First-principles data

r²SCAN run on La₄PdCu₂Si₃HCl (R3m, #160) finished: bulk modulus = 69 GPa
r2SCAN+rVV10 run on BaCaMgTe₃ (barium calcium magnesium telluride) (C2/m, #12) finished: density = 4.71 g/cm³, cohesive energy = 3.96 eV/atom
r²SCAN run on Cu₉Ta₈O₂₄ (copper tantalum oxide) (C2/m, #12) finished: bulk modulus = 89 GPa
HSE06 run on Ba₂CdTi₂O₇ (barium cadmium titanium oxide) (P4̄2₁m, #113) finished: formation energy = -2.85 eV per atom
r²SCAN run on CoZnB (Cmcm), (010) surface finished: work function = 4.22 eV
r2SCAN+rVV10 run on Ba₂(PO₄)I (Pbca, #61) finished: formation energy = -3.02 eV per atom
RPBE run on CuCo₅Se₈ (copper cobalt selenide) (F4̄3m, #216), (310) facet finished: adsorption energy of H by RPBE = -0.02 eV
HSE06 run on CeTh₇O₁₆ (cerium thorium oxide) (Fm3̄m, #225) finished: computed band gap = 3.61 eV
r²SCAN run on Ni-Pd-Pt compound NiPd₂Pt₂ (I4/mmm, #139), (105) facet finished: work function = 5.22 eV
r²SCAN run on CaV2O5 (Pmmn) finished: volume = 12.4 Å³ per atom
r²SCAN run on Hf-Ru-Ga compound Hf₃Ru₂Ga₂ (I4/mmm, #139) finished: net magnetic moment = 0.00 μB per atom
r²SCAN run on La16Au24Al7I (Cm) finished: net magnetic moment = 0.00 μB per atom
r2SCAN+rVV10 run on NaYP₂S₆ (C2, #5) finished: computed band gap of a free layer = 3.02 eV
HSE06 run on yttrium monosilicate (P2₁/c, #14) finished: computed band gap = 6.52 eV [lab value: Y2SiO5 (C2/c): optical gap = 6.69 eV (8 K)]
r²SCAN run on Ca2AcPI4 (P21/m) finished: density = 4.41 g/cm³, cohesive energy = 3.82 eV/atom
r²SCAN run on Ca₂YMg₂Ge₂O₈(AsO₄) (I4₁/acd, #142) finished: bulk modulus = 135 GPa